| compound | symmetry | case | theory | remark | result | measured |
|---|---|---|---|---|---|---|
| WMoS4 | P-6m2 | +1.5% biaxial strain in the (0001) plane | GFN1-xTB (tight binding) | - | calculated minimum direct band gap 0.961 eV | unstrained Mo0.5W0.5S2 (alloy, 2H, P63/mmc): smallest direct gap 1.94 eV (80 K, reflectance spectroscopy) |
| iron monoxide (FeO) | F$\bar{4}$3m | on the lattice of FeN | PBEsol | doubtful | magnetic moment 0.00 μ_B/atom | - |
| Ni3 Ru1 Si8 | P4/mmm | - | PBE | - | average DOS within approximately ±0.4 eV of the Fermi level 0.261 states/eV per atom | - |
| CdIn2Se4 | P-42m | -0.5% biaxial strain in the (001) plane | r2SCAN | - | average electron effective mass 0.15 m₀ | unstrained CdIn2Se4 (α, P-42m): electron mass 0.15 m_e (300 K, thermoelectric power) |
| O8 Pb1 Si1 Ti2 | P3m1 | at 3 GPa | PBEsol | - | volume 23.5 Å³/atom | - |
| MgPbO2 | - | sheet, +1.5% biaxial strain in its plane | RPBE | - | energy difference ΔE with respect to the unstrained lattice 4.437 meV/atom; mean normal membrane stress (tension positive) 1.182 N/m | - |
| Ga1 K1 O4 Sn1 | P6$_{3}$ | - | PBEsol | without LO-TO splitting | highest-frequency Γ mode without LO–TO splitting 885 cm-1 | - |
| wurtzite MgTe | P63mc | started as Cmc21 | GW (G0W0 from LDA) | - | calculated energy band gap 3.58 eV | band gap 3.49 eV (β, wurtzite, direct) |
| Cu2 La1 | P6/mmm | - | PW91 | - | calculated energy band gap 0.00 eV | - |
| S3 Se1 Sn1 W1 | P3m1 | - | PBE+D3(BJ) | - | volume 20.1 Å³/atom | - |
| Mg2Zn2SeTe3 | Pm | +2% biaxial strain in the (001) plane | PBEsol | - | hole effective mass (harmonic mean over directions) 0.327 m₀; energy difference ΔE with respect to the unstrained lattice 5.266 meV/atom; mean in-plane normal stress in the tension-positive convention 1.466 GPa | - |
| TaVSe5 | I4mm | at 4 GPa | PBEsol | - | average DOS within approximately ±0.2 eV of the Fermi level 0.615 states/eV per atom | - |
| Cd1 Te4 Zn3 | Cm | at 12 GPa | PBE | - | volume 24.3 Å³/atom | - |
| B2 Co1 Ni3 | Fmm2 | - | TPSS | - | average DOS within approximately ±0.2 eV of the Fermi level 0.658 states/eV per atom; spin polarization P close to the Fermi level -14.45 %; largest atomic spin magnetic moment 0.960 μ_B | - |
| L10 PdNi | P4/mmm | - | LDA | doubtful: it includes the strain energy of another functional's geometry | configurational energy (R$\bar{3}$m ordering taken as zero) -37.25 meV/atom | - |
| Ge1 Nb1 Si1 Ti1 | Pm | - | SevenNet-0 (machine-learned potential) | - | compression modulus 141 GPa | - |